Simulation summary

| crystal | symmetry | expt. | functional | remark | result |
|---|---|---|---|---|---|
| Ca<sub>2</sub>Hg | Pnma | - | r2SCAN+rVV10 | - | lowest principal plasma energy 2.18 eV; flat-surface absorptance averaged over the solar spectrum 34 %; Q<sub>LSP</sub> (−ε′/ε″) at 300 nm 0.06; E<sub>p</sub>,mid/E<sub>p</sub>,max of the three principal plasma energies 0.59 |
| CuFeS2 | I-42d | - | r2SCAN+rVV10 | - | electron effective mass m* 1.57 m_e |
| VSbO<sub>4</sub> | I4<sub>1</sub>/a | - | r2SCAN | without LO-TO splitting | highest phonon wavenumber at q = 0 (without LO–TO splitting) 782 cm⁻¹ |
| MgGa2Se4 | R-3m | - | r2SCAN+rVV10 | - | volumetric mass density 4.74 g/cc; ΔE vs. competing phases 11 meV/atom; cohesive energy of the solid 3.58 eV per atom |
| K2B6H6 | Fm-3m | - | HSE06 | - | calculated energy gap 6.02 eV |
| MnPd<sub>2</sub>Cu | Fm-3m | - | r2SCAN, from the Fermi surface | - | average plasma frequency ω<sub>p</sub> 5.54 eV |
| Cu8Zn15Te6 | P-4m2 | - | r2SCAN | - | enthalpy of formation -0.21 eV per atom |
| MnS<sub>2</sub> | Pnnm | - | HSE06 | - | calculated lowest direct bandgap 1.24 eV |
| AsPO4 | P1 | AsPO4 (Pnma): volume 12.71 Å³/atom (diffraction) | HSE06 | - | mean atomic volume 13.8 Å^3/atom |
| Na<sub>3</sub>Cu<sub>4</sub>Se<sub>4</sub> | P2/m | - | r2SCAN+rVV10 | - | volumetric mass density 5.00 g/cc; ΔE vs. competing phases -28 meV/atom; cohesive energy of the solid 3.47 eV per atom; DOS at the Fermi level 0.26 per eV per atom |
| Ra<sub>2</sub>SrBr<sub>6</sub> | I4/mmm | - | r2SCAN+rVV10 | - | lowest optical phonon frequency 30 cm⁻¹; maximum vibrational wavenumber 150 cm⁻¹ |
| chalcopyrite AgFeSe<sub>2</sub> | - | - | r2SCAN | - | electron effective mass m* 1.62 m_e |